Calculated properties

Formula	Space group	System	Functional	Calculated band gap E_g [eV]	observed
MgMoO4	I41/a, No. 88	-	GW (G₀W₀@HSE06)	4.44	MgMoO4 (C2/m): band gap = 4.97 eV (single crystal, optical absorption edge)
Na2ZnSiS2Se2	Fmm2, No. 42	+2.4% (010) biaxial strain, out-of-plane dimension fixed	GLLB-SC	2.62	-